* Nb$_2$WMo (space group Cmm2, No. 35): PBE atomic volume 16.9 Å³ per atom
* fluorite-type cobalt disilicide (space group Fm-3m, No. 225): PBE atomic volume 12.8 Å³ per atom; vs measured: volume 12.87 Å³/atom (diffraction)
* AgCuSn (space group I4/mmm, No. 139): PET-MAD-S 1.6 (machine-learned potential) atomic volume 18.4 Å³ per atom
* ScGaAl$_2$O$_6$ (space group Cm, No. 8): MACE-MPA-0 (machine-learned potential) atomic volume 10.9 Å³ per atom
* Zr$_2$Ag (space group I4/mmm, No. 139): r2SCAN atomic volume 21.3 Å³ per atom; vs measured: volume 21.08 Å³/atom (diffraction)
* HfTiGe2 (space group Amm2): PBEsol atomic volume 17.0 Å³ per atom
* MgCdHg$_2$Te$_4$ (space group Pmm2, No. 25): PBE atomic volume 36.1 Å³ per atom
* Pb$_{10}$ZnCdTe$_{12}$ (space group C2/m, No. 12): PBEsol atomic volume 32.0 Å³ per atom
* B2 PdAl: RPBE atomic volume 14.9 Å³ per atom
* AgHgAsS3 (space group Cc): PBEsol atomic volume 21.5 Å³ per atom; vs measured: volume 21.86 Å³/atom (diffraction)
* HfZrTi$_6$N$_8$ (space group P2/m, No. 10): r2SCAN atomic volume 10.1 Å³ per atom
* MgZnO$_2$ (space group Cm, No. 8): MACE-MPA-0 (machine-learned potential) atomic volume 12.3 Å³ per atom
* lithium tetraiodogallate (space group P-4m2, No. 115): rev-vdW-DF2 atomic volume 34.6 Å³ per atom
* CrPAs (space group C2/m, No. 12): SevenNet-0 (machine-learned potential) (remark: doubtful: it relaxed to a cell whose proportions differ from the given one's by over 8%) atomic volume 14.3 Å³ per atom
* Ti$_2$CrN$_3$ (space group C2/m, No. 12): PBE atomic volume 9.3 Å³ per atom
* Rb$_4$SeS$_4$ (space group P-43m, No. 215): PBE atomic volume 35.3 Å³ per atom
* BaSnHf$_2$O$_6$ (space group Pmm2, No. 25): MACE-MPA-0+D3(BJ) (machine-learned potential) atomic volume 14.6 Å³ per atom
* Hg2SSe (space group P3m1): PBEsol atomic volume 27.3 Å³ per atom
* In$_9$Al$_2$GaAs$_{12}$ (space group Cm, No. 8): PBE atomic volume 28.1 Å³ per atom
* SrCa (space group Pm-3m, No. 221): PBE atomic volume 45.9 Å³ per atom
* NiSbS (space group P213): PBEsol atomic volume 16.7 Å³ per atom; vs measured: volume 17.41 Å³/atom (diffraction)
* InGaSeTe (space group C2, No. 5): MACE-MPA-0 (machine-learned potential) atomic volume 31.2 Å³ per atom
* MgZnAl$_4$S$_8$ (space group F-43m, No. 216): LDA atomic volume 18.1 Å³ per atom
* LaLu$_3$Zr$_4$O$_{14}$ (space group R-3m, No. 166): PBEsol atomic volume 13.0 Å³ per atom
* Ba2ScNbO6 (space group P4/mmm): MACE-MPA-0 (machine-learned potential) atomic volume 14.6 Å³ per atom
* Cs$_2$PbGeCl$_6$ (space group Fm-3m, No. 225): SevenNet-0+D3(BJ) (machine-learned potential) atomic volume 32.9 Å³ per atom
* Fe$_3$Co$_3$Ni$_2$Pd (space group P31m, No. 157): PBEsol atomic volume 11.2 Å³ per atom
* bcc niobium: PBEsol atomic volume 17.5 Å³ per atom; vs measured: volume 18.56 Å³/atom (diffraction)
* In$_3$Al$_2$As$_2$Sb$_3$ (space group Imm2, No. 44): PBE atomic volume 31.1 Å³ per atom
* B6AlInP4As4 (space group P1): PBEsol atomic volume 14.9 Å³ per atom
* TaNbWS6 (space group Cm): PBE+D3(BJ) atomic volume 18.1 Å³ per atom
* Sc$_2$Ge$_2$S$_5$ (space group P-3m1, No. 164): rev-vdW-DF2 atomic volume 20.7 Å³ per atom